DFT results

With r²SCAN, we obtain for MoWS4 (P-6m2) (+2% biaxial strain in the (0001) plane) a calculated widest gap in the density of states around E_F of 0.659 eV and a calculated HOMO-LUMO gap of 0.659 eV. Measurements on unstrained MoWS4 (alloy, P63/mmc) find a band gap of 1.4 eV (photoluminescence at ambient conditions).
Calculations on a freestanding sheet of Sn2S3Se with LDA yield a calculated widest gap in the density of states around E_F of 0.860 eV and a calculated HOMO-LUMO gap of 0.860 eV.
Calculations on a Sn substitutional on Al in AlGaIn2P4 (P3m1) (on 1 of 4 sublattice sites) with GGA-PBE (remark: doubtful) yield a calculated widest gap in the density of states around E_F of 0.495 eV. When undoped Al0.25Ga0.25In0.5P (alloy, F-43m) is measured, the band gap is 2.25 eV (disordered alloy, at direct-indirect crossover composition).
With r²SCAN+D3(BJ)-ATM, we obtain for Cd3HgZnTe5 (Cm) a calculated widest gap in the density of states around E_F of 0.942 eV and a calculated HOMO-LUMO gap of 0.942 eV.
Calculations on α-WO3 (P4/ncc) with PBE0@PBE yield a calculated widest gap in the density of states around E_F of 3.256 eV and a calculated HOMO-LUMO gap of 3.256 eV. As measured, WO3 (P21/c) has a band gap of 2.7 eV (indirect).
With GGA-PBEsol, we obtain for a neutral Sb-on-As antisite in Al3As2Sb (Imm2) (30-atom cell) a calculated widest gap in the density of states around E_F of 0.954 eV and a calculated HOMO-LUMO gap of 0.954 eV.
Calculations on a freestanding sheet of CdH2O2 with HSE06+D3(BJ) yield a calculated widest gap in the density of states around E_F of 3.843 eV and a calculated HOMO-LUMO gap of 3.843 eV.
With GGA-PBE, we obtain for Bi substituting for Si in SiC (I-4m2) (under +0.5% of biaxial strain in the (001) plane, 1 in 16) a calculated widest gap in the density of states around E_F of 1.375 eV and a calculated HOMO-LUMO gap of 0.000 eV. In experiments on undoped SiC (phase not stated), the band gap is 2.3 eV (298 K, one of two polymorphs).
With GGA-PBEsol, we obtain for β-Ge3N4 (P63/m) a calculated widest gap in the density of states around E_F of 2.135 eV and a calculated HOMO-LUMO gap of 2.135 eV.
With PBE0@PBE, we obtain for a neutral Zn-on-Te antisite in Zn2SeTe (P3m1) (36-atom cell) a calculated widest gap in the density of states around E_F of 1.829 eV and a calculated HOMO-LUMO gap of 1.829 eV. Experiment gives undoped ZnSe0.5Te0.5 (alloy, F-43m) a band gap of 2.3 eV.
With SCAN, we obtain for a neutral O interstitial defect in Al2GaP2As (Imm2) (30 atoms/cell) a calculated widest gap in the density of states around E_F of 1.829 eV and a calculated HOMO-LUMO gap of 1.829 eV.
Calculations on a C substitutional on N in GeSi2N4 (I-42d) (on 1 of 16 sublattice sites) with GGA-PBE yield a calculated widest gap in the density of states around E_F of 1.536 eV and a calculated HOMO-LUMO gap of 0.900 eV.